In experiments on unstrained PbTe (Fm-3m), the volume is 33.90 Å³/atom (diffraction). PW91 gives rock-salt lead telluride (+0.5% uniaxial strain along [001]) an atomic volume of 35.2 Å³/atom. As measured, unstrained SiC (R3m) has a volume of 10.35 Å³/atom (diffraction). MACE-MPA-0 (machine-learned potential) gives 4H-silicon carbide (+4.5% biaxial strain in the (0001) plane) an atomic volume of 11.5 Å³/atom. PBE predicts that CaV4Sb12 (Im-3) has an atomic volume of 26.3 Å³/atom. When GeSe (Pnma) is measured, the volume is 22.57 Å³/atom (diffraction). PBE gives rock-salt germanium selenide an atomic volume of 22.6 Å³/atom. SevenNet-0+D3(BJ) (machine-learned potential) gives Mg2SnSiO6 (R3) an atomic volume of 10.1 Å³/atom. PBE predicts that KLiBrI (R3m) (at 1.5 GPa) has an atomic volume of 29.8 Å³/atom. r2SCAN predicts that K4ZnBiAs (R3m) has an atomic volume of 40.6 Å³/atom. PBEsol gives MgZnO2 (Pmn21) an atomic volume of 11.9 Å³/atom. PBE gives PbSi3CGe3 (R3m) an atomic volume of 20.7 Å³/atom. PBE gives Ta3As5 (Pmmm) (at 4 GPa) an atomic volume of 16.8 Å³/atom. As measured, TaS2 (Fmm2) has a volume of 35.06 Å³/atom (diffraction). LDA predicts that TaS2 (Pa-3) has an atomic volume of 17.7 Å³/atom. Measurements on SiO2 (P3121) find a volume of 12.58 Å³/atom (diffraction). rigid-ion Morse (force field) predicts that SiO2 (silica) (Pccn) has an atomic volume of 13.7 Å³/atom. PBE+D3(BJ) predicts that Pt4S4Se3Te (P3m1) has an atomic volume of 19.4 Å³/atom. MACE-MPA-0 (machine-learned potential) predicts that HfZrO4 (HZO) (P-4m2) has an atomic volume of 11.5 Å³/atom. PBEsol gives In2Al4NSb5 (P3m1) an atomic volume of 27.6 Å³/atom. PBE+U predicts that Li2VOF5 (P31) has an atomic volume of 10.6 Å³/atom. MACE-MPA-0 (machine-learned potential) gives Sn3SSe2 (P-3m1) an atomic volume of 26.8 Å³/atom. In the lab, unstrained V3Si (Pm-3n) shows a volume of 13.03 Å³/atom (diffraction). r2SCAN predicts that cubic trivanadium silicide (+1.5% biaxial strain in the (001) plane) has an atomic volume of 13.0 Å³/atom. As measured, unstrained ZrOS (P213) has a volume of 15.40 Å³/atom (diffraction). PBEsol predicts that cubic zirconium oxysulfide (+0.75% biaxial strain in the (001) plane) has an atomic volume of 15.4 Å³/atom. MACE-MPA-0+D3(BJ) (machine-learned potential) predicts that GdGa3O6 (Cm) (+2.4% biaxial strain in the (001) plane) has an atomic volume of 12.7 Å³/atom. PBEsol+D3 predicts that 2H-AuAlO2 (P63/mmc) has an atomic volume of 11.0 Å³/atom. r2SCAN gives BaSrZrPbO6 (F-43m) an atomic volume of 15.0 Å³/atom. rev-vdW-DF2 predicts that TaMoS3Se (P3m1) (-2% uniaxial strain along [1-100]) has an atomic volume of 19.1 Å³/atom. In experiments on unstrained TiO2 (P42/mnm), the volume is 10.39 Å³/atom (diffraction). PBEsol gives TiO2 (titanium dioxide) (P3121) (-0.8% uniaxial strain along [1-100]) an atomic volume of 19.7 Å³/atom. rev-vdW-DF2 gives Sc2O2Se (I4/mmm) an atomic volume of 14.7 Å³/atom. PBE gives ZrSiC2 (Cm) (-3% uniaxial strain along [001]) an atomic volume of 12.1 Å³/atom. MACE-MPA-0 (machine-learned potential) gives PtNiGeSi (Pmn21) (+2.25% biaxial strain in the (100) plane) an atomic volume of 14.8 Å³/atom. PBEsol gives GaVS4 (Cmmm) (at 2.5 GPa) an atomic volume of 18.0 Å³/atom. PET-OMat-S (machine-learned potential) gives Mn3Co2Ni (P4/mmm) (+0.8% biaxial strain in the (001) plane) an atomic volume of 12.0 Å³/atom. In the lab, KAlF4 (P4/mbm) shows a volume of 13.06 Å³/atom (diffraction). PET-MAD-S 1.6+D3(BJ) (machine-learned potential) gives KAlF4 (potassium tetrafluoroaluminate) (I-4m2) an atomic volume of 15.0 Å³/atom. PBEsol predicts that Nb2F (Fmmm) has an atomic volume of 15.5 Å³/atom. MACE-MPA-0 (machine-learned potential) predicts that CdZn4Se5 (R3m) (-0.5% biaxial strain in the (0001) plane) has an atomic volume of 24.8 Å³/atom.